Computed values

With DFT-r2SCAN, we obtain for PdPtSi2Zr2 (space group P-6m2) (remark: doubtful: it relaxed to a cell whose proportions differ from the given one's by over 8%; without LO-TO splitting) a highest-frequency Γ mode without LO–TO splitting of 387 cm^-1.
Calculations on BaGaLiSb2 (space group I-4m2) with DFT-PBEsol (remark: without LO-TO splitting) yield a highest-frequency Γ mode without LO–TO splitting of 320 cm^-1.
With EAM (force field), we obtain for A15 W (+2.4% (110) biaxial strain) (remark: without LO-TO splitting) a highest-frequency Γ mode without LO–TO splitting of 196 cm^-1.
With rigid-ion Morse (force field), we obtain for MgO3Si (space group C2/m) (remark: without LO-TO splitting) a highest-frequency Γ mode without LO–TO splitting of 924 cm^-1. As measured, MgO3Si (R-3) has a highest zone-centre phonon of 802 cm⁻¹ (powder, 293 K, Raman spectroscopy).
Calculations on F5KZr (space group Immm) (biaxially strained by -1.5% in the (001) plane, cell otherwise fixed) with DFT-r2SCAN (remark: without LO-TO splitting) yield a highest-frequency Γ mode without LO–TO splitting of 601 cm^-1.
Calculations on Hf2CN4 (space group P-3m1) with DFT-r2SCAN (remark: without LO-TO splitting) yield a highest-frequency Γ mode without LO–TO splitting of 2113 cm^-1.
With r²SCAN+rVV10, we obtain for ZrVSe4 (space group C2/m) (remark: without LO-TO splitting) a highest-frequency Γ mode without LO–TO splitting of 261 cm^-1.
With r²SCAN+D3(BJ), we obtain for HfSe2Te2V (space group P-3m1) (remark: without LO-TO splitting) a highest-frequency Γ mode without LO–TO splitting of 247 cm^-1.
Calculations on CoN (space group F-43m) with DFT (LDA) (remark: without LO-TO splitting) yield a highest-frequency Γ mode without LO–TO splitting of 669 cm^-1.
With DFT-r2SCAN, we obtain for AlGaPo4Sr (space group I222) (remark: without LO-TO splitting) a highest-frequency Γ mode without LO–TO splitting of 289 cm^-1.
With DFT-PBEsol, we obtain for Sc4In2CN (space group P-3m1) (remark: without LO-TO splitting) a highest-frequency Γ mode without LO–TO splitting of 553 cm^-1.
Calculations on BaCO3 (space group Imm2) with DFT-r2SCAN (remark: without LO-TO splitting) yield a highest-frequency Γ mode without LO–TO splitting of 1435 cm^-1. In the lab, BaCO3 (Pnma) shows a highest zone-centre phonon of 1520 cm⁻¹ (unpolarised Raman).
Calculations on AlMgZn (space group Imma) with PET-OMAD-S (machine-learned potential) (remark: without LO-TO splitting) yield a highest-frequency Γ mode without LO–TO splitting of 390 cm^-1.
With DFT-r2SCAN, we obtain for In3GaNSb3 (space group R3m) (remark: without LO-TO splitting) a highest-frequency Γ mode without LO–TO splitting of 504 cm^-1.
With DFT-HSE06, we obtain for CsH2N (space group Cm) (biaxially strained by +2% in the (100) plane, cell otherwise fixed) (remark: without LO-TO splitting) a highest-frequency Γ mode without LO–TO splitting of 3473 cm^-1.
With DFT-HSE06, we obtain for AsNiZr (space group P63/mmc) (remark: without LO-TO splitting) a highest-frequency Γ mode without LO–TO splitting of 335 cm^-1.
Calculations on AgF6K (space group R-3m) (at p = 4.5 GPa) with DFT (LDA) (remark: without LO-TO splitting) yield a highest-frequency Γ mode without LO–TO splitting of 657 cm^-1.
Calculations on Mn3CdN (space group Pm-3m) with DFT-PBEsol (remark: not the ground state; without LO-TO splitting) yield a highest-frequency Γ mode without LO–TO splitting of 558 cm^-1.
With DFT-r2SCAN, we obtain for C40 Si2V (space group P6222) (+2.25% shear, axes [11-20] and [1-100]) (remark: without LO-TO splitting) a highest-frequency Γ mode without LO–TO splitting of 430 cm^-1.
Calculations on NbPt (space group Pmma) with DFT-HSE06 (remark: without LO-TO splitting) yield a highest-frequency Γ mode without LO–TO splitting of 209 cm^-1.
With DFT-PBEsol, we obtain for rhombohedral CuLaO3 (remark: without LO-TO splitting) a highest-frequency Γ mode without LO–TO splitting of 591 cm^-1.
Calculations on CH2ClF (space group P21) (at p = 4 GPa) with r²SCAN+D3(BJ) (remark: without LO-TO splitting) yield a highest-frequency Γ mode without LO–TO splitting of 3249 cm^-1.
Calculations on B5N2P2As (space group I-4m2) (at 2.5 GPa) with BEEF-vdW (remark: without LO-TO splitting) yield a highest-frequency Γ mode without LO–TO splitting of 926 cm^-1.
With DFT (LDA), we obtain for Au2Cu3 (space group I4/mmm) (at p = 3 GPa) (remark: without LO-TO splitting) a highest-frequency Γ mode without LO–TO splitting of 248 cm^-1.
Calculations on AsAuC2Mo4 (space group P-6m2) with PET-OMat-S (machine-learned potential) (remark: without LO-TO splitting) yield a highest-frequency Γ mode without LO–TO splitting of 616 cm^-1.
Calculations on NaAsSe2 (space group R-3m) with PET-OMat-S (machine-learned potential) (remark: without LO-TO splitting) yield a highest-frequency Γ mode without LO–TO splitting of 215 cm^-1.
With DFT-PBEsol, we obtain for Al3P2Sb (space group I-4m2) (remark: without LO-TO splitting) a highest-frequency Γ mode without LO–TO splitting of 411 cm^-1.
With DFT-r2SCAN, we obtain for Pt4Ru2Sc3Zr3 (space group I4/mmm) (remark: without LO-TO splitting) a highest-frequency Γ mode without LO–TO splitting of 272 cm^-1.
Calculations on Ca2Cd3Se4Te (space group Cm) (under uniaxial strain of +0.75% in the [100] direction) with DFT-PBEsol (remark: without LO-TO splitting) yield a highest-frequency Γ mode without LO–TO splitting of 202 cm^-1.
Calculations on Al3PSb2 (space group I-4m2) (at p = 1.5 GPa) with DFT-PBEsol (remark: without LO-TO splitting) yield a highest-frequency Γ mode without LO–TO splitting of 388 cm^-1.
With DFT-PBEsol, we obtain for Ba2GeSi3Sr2Zn4 (space group I4mm) (remark: without LO-TO splitting) a highest-frequency Γ mode without LO–TO splitting of 260 cm^-1.
With DFT (LDA), we obtain for AlIrRuTi (space group F-43m) (remark: without LO-TO splitting) a highest-frequency Γ mode without LO–TO splitting of 334 cm^-1.